DFT results

At the r²SCAN level, GaZr3 (Pmmn, No. 59) shows a λe-ph of 0.904 and a mean free path of electrons at 300 K of 1.698 nm.

In the lab, MoTiNb2 (alloy, Im-3m) shows an electron–phonon coupling constant of 0.55 (by McMillan's formula, McMillan formula from Tc and Debye temperature). At the r²SCAN level, MoTiNb2 (Fm-3m, No. 225) shows a λe-ph of 1.260 and a mean free path of electrons at 300 K of 1.950 nm.

At the GGA-PBEsol level, Ta2ZrMoP4 (Pmm2) (remark: doubtful) shows a λe-ph of 0.101 and a mean free path of electrons at 300 K of 17.77 nm.

At the r²SCAN level, Al3Ga (C2/m, No. 12) shows a λe-ph of 0.539 and a mean free path of electrons at 300 K of 15.28 nm.

At the r²SCAN level, ZnCu2Sc2 (Immm, No. 71) shows a λe-ph of 0.519 and a mean free path of electrons at 300 K of 4.049 nm.

According to GGA-PBEsol, AgPt4Sr (F-43m, No. 216) (in the CaPt4Ag lattice) has a λe-ph of 0.361 and a mean free path of electrons at 300 K of 6.475 nm.

At the GGA-PBEsol level, Zr3Mg (Pm-3m, No. 221) shows a λe-ph of 0.492 and a mean free path of electrons at 300 K of 2.903 nm.

According to r²SCAN, Mo3TaCN (Imm2, No. 44) has a λe-ph of 0.442 and a mean free path of electrons at 300 K of 5.294 nm.